Simulation summary

Q: What does optB88-vdW give for Te$_{3}$MoO$_{12}$ in No. 148 ((0001) biaxial strain, ε = +0.5%)?
A: The cell volume per atom is 13.1 Å³ per atom.

Task: estimate the PBE+D3(BJ) result for HfZrS2Se2 in P-3m1 (+3% uniaxial strain along [1-100]).
Answer: cell length a 3.753 Å, cell parameter along the c axis 11.72 Å, calculated density 5.812 g/cm^3, average nearest-neighbor distance ⟨d$_{NN}$⟩ 2.613 Å, d$_{min}$(Se–first shell) 2.660 Å and maximum distance from Se to its first-shell neighbors 2.683 Å

Q: What does SevenNet-0 (machine-learned potential) give for NaNbO3 in R3m?
A: The cell volume per atom is 13.1 Å³ per atom.
In the lab, NaNbO3 (Pbcm) shows a volume of 11.89 Å³/atom (diffraction).

Task: estimate the SevenNet-l3i5 (machine-learned potential) result for rhombohedral Al$_{4}$C$_{3}$ in No. 166 ((11$\bar{2}$0) biaxial strain, ε = +1.2%) (remark: without LO-TO splitting).
Answer: highest-frequency Γ mode without LO–TO splitting 799 cm-1
In experiments on Al4C3 (R-3m), the highest zone-centre phonon is 864 cm⁻¹ (the highest of six Raman-active modes, at room temperature, by Raman spectroscopy, on a powder).

Q: What does PET-OMat-S (machine-learned potential) give for an atomically thin sheet of MgBr$_{2}$?
A: The frequency of the lowest Γ-point optical mode (negative values denote imaginary frequencies) is 86.41 cm-1.

Task: estimate the PET-OMat-S+D3(BJ) (machine-learned potential) result for ZrC$_{2}$O$_{6}$ in No. 21 (at 1.5 gigapascals).
Answer: cell volume per atom 12.4 Å³ per atom

Q: What does PBEsol give for Rh in Fm-3m?
A: The electronic density of states near the Fermi level (within about 0.2 eV) is 1.259 states/eV per atom, the avg. Fermi velocity v$_{F}$ is 6.246 10⁵ m/s, the Voigt–Reuss–Hill shear modulus is 175.7 GPa, the aggregate Young's modulus Y (VRH) is 440.2 GPa, the elastic tensor component C$_{11}$ is 472.1 GPa and the elastic tensor component C$_{12}$ is 208.6 GPa.
In experiments on it, the shear modulus is 147 GPa (fcc, 298 K, annealed), the Young's modulus is 378.54 GPa, the C11 is 413 GPa (fcc, 300 K) and the C12 is 194 GPa (single crystal).

Q: What does LDA give for As2AlB3N6 in P3m1 (at 8 GPa)?
A: The electronic density of states near the Fermi level (within about 0.4 eV) is 0.180 states/eV per atom.

Q: What does rigid-ion Morse (force field) give for Zn$_{2}$TiGeO$_{6}$ in No. 146?
A: The bulk modulus B is 219 GPa.

Q: What does PBE+D3(BJ) give for MoWSe4 in P-6m2?
A: The cell volume per atom is 19.8 Å³ per atom.

Task: estimate the PBE result for HfNbN$_{2}$ in No. 12 (+1.2% uniaxial deformation along [100]).
Answer: electronic density of states near the Fermi level (within about 0.2 eV) 0.345 states/eV per atom, energy relative to the unstrained structure 1.910 meV/atom and uniaxial stress (tension positive) 4.473 GPa

Q: What does PBE give for CdMgSSe in No. 156 (+1% uniaxial deformation along [1$\bar{1}$00])?
A: The cell length a is 4.236 Å, the cell parameter along the c axis is 13.67 Å, the calculated density is 3.902 g/cm^3, the average nearest-neighbor distance ⟨d$_{NN}$⟩ is 2.536 Å, the d$_{min}$(Cd–first shell) is 2.571 Å and the maximum distance from Cd to its first-shell neighbors is 2.674 Å.

Task: estimate the PBE+D3(BJ) result for CdHgZn$_{2}$Te$_{4}$ in No. 8 (+3% uniaxial deformation along [010]).
Answer: hole effective mass (harmonic mean over directions) 0.087 m0

Task: estimate the PBEsol result for Cr2O3 in R-3c (-1% biaxial strain in the (10-10) plane).
Answer: electron effective mass m* 2.20 m0

Task: estimate the HSE06 result for Sn2ZnS3 in P3m1.
Answer: calculated bandgap energy 1.68 eV

Task: estimate the PBE result for Sn$_{2}$HfGeN$_{4}$ in No. 8.
Answer: hole effective mass (harmonic mean over directions) 0.589 m0

Q: What does HSE06 give for BaTiO$_{3}$ in No. 38?
A: The calculated bandgap energy is 3.60 eV.
When BaTiO3 (tetragonal, P4mm) is measured, the band gap is 3.26 eV (298 K).

Q: What does MACE-MPA-0 (machine-learned potential) give for RuRh2Co3 in P3m1?
A: The frequency of the lowest Γ-point optical mode (negative values denote imaginary frequencies) is 73.21 cm-1.

Task: estimate the PBE result for Sr3Ti2SnO9 in P4/mmm (-2.4% uniaxial strain along [001]).
Answer: electron effective mass m* 0.62 m0

Task: estimate the PBEsol result for ordered Zr$_{0.5}$Ti$_{0.5}$O$_{2}$ in No. 30.
Answer: cell length a 5.008 Å, b-axis lattice constant 4.815 Å, cell parameter along the c axis 5.592 Å, calculated density 5.002 g/cm^3 and average nearest-neighbor distance ⟨d$_{NN}$⟩ 1.910 Å
Experimentally, Zr0.5Ti0.5O2 (orthorhombic, Pbcn) has a density of 5.06 g/cm³.

Q: What does SCAN give for YO in F-43m (+2% biaxial strain in the (110) plane, other dimensions held)?
A: The electronic density of states near the Fermi level (within about 0.2 eV) is 0.786 states/eV per atom and the avg. Fermi velocity v$_{F}$ is 3.839 10⁵ m/s.

Q: What does PBEsol give for Cs$_{4}$TiGeCl$_{12}$ in No. 166?
A: The Voigt–Reuss–Hill shear modulus is 6.09 GPa, the aggregate Young's modulus Y (VRH) is 15.52 GPa, the elastic tensor component C$_{11}$ is 20.30 GPa, the elastic tensor component C$_{12}$ is 7.43 GPa and the elastic tensor component C$_{13}$ is 6.55 GPa.

Q: What does PBEsol give for Cs$_{4}$CdNi$_{3}$F$_{12}$ in No. 166 ((0001) biaxial strain, ε = +3.6%)?
A: The largest atomic spin magnetic moment is 1.673 Bohr magnetons, the energy relative to the unstrained structure is 9.407 meV/atom and the mean in-plane stress σ$_{∥}$ (positive = tensile) is 2.747 GPa.

Q: What does PBEsol give for rock-salt TiN in No. 225?
A: The bulk modulus B is 304 GPa.
Experiment gives it a bulk modulus of 318 GPa (rock-salt).